DFT results

Formula; Space group; Case; Theory; Result; experiment
LiCuBi2S6; #146; -; revPBE; N(E) within ~0.2 eV of EF 0.679 states/eV per atom; -
P; #64; -; r²SCAN+D3(BJ); N(E) within ~0.2 eV of EF 0.014 states/eV per atom; -
PdNi3Ge4; #6; uniaxial strain ε = -2.4% along [100]; PET-OMat-S (machine-learned potential); volume per atom 14.4 A^3/atom; -
PAsO4; #63; -; r²SCAN+D3(BJ)-ATM; calculated Eg (direct) 1.728 eV; -
Ni2SiO4 spinel; -; ferromagnetic order; HSE06 hybrid DFT; maximum site-projected spin moment 1.719 μ_B; Ni2SiO4 (Pnma): ordered moment = 2.08 μB (for Ni, 2 K, neutron powder diffraction)
quartz-type GeO2; -; -; r²SCANh; calculated VBM–CBM gap 5.05 eV; band gap = 6.6 eV (hexagonal, quartz type)
TaCu; #166; biaxial ε∥ = +1.5%, (0001) plane; DFT (PBEsol); "lattice parameter a 2.801 angstrom; unit-cell edge length c 13.56 angstrom; crystallographic density Dx 13.21 g/cc; average nearest-neighbor distance ⟨dNN⟩ 2.780 angstrom; minimum first-shell coordination distance d_min of Ta 2.780 angstrom; distance from tantalum to the furthest atom in its first coordination sphere 2.801 angstrom"; -
NaSH; #57; -; PBE+D3(BJ); "lattice parameter a 3.701 angstrom; b 7.083 angstrom; unit-cell edge length c 7.403 angstrom; crystallographic density Dx 1.919 g/cc; average nearest-neighbor distance ⟨dNN⟩ 1.833 angstrom; minimum distance from Na to any other atom 2.774 angstrom"; NaSH (R-3m): density = 1.79 g/cm³ (298 K)
Mg6S4SeTe; #156; -; DFT (PBEsol); formation energy per atom -1.26 eV/atom; -
Ru5Pt3Ag2; #65; uniaxial strain ε = +1.5% along [100]; DFT (PBE); "lattice parameter a 3.934 angstrom; b 19.36 angstrom; unit-cell edge length c 3.972 angstrom; crystallographic density Dx 14.35 g/cc; average nearest-neighbor distance ⟨dNN⟩ 2.718 angstrom; minimum first-shell coordination distance d_min of Pt 2.711 angstrom"; -
α-Ga4GeO8; -; -; DFT (PBE); electron effective mass m* 0.25 m_e; -
CrTi2HfN4; #47; -; DFT (PBEsol); magnetization M 0.22 μB per atom; -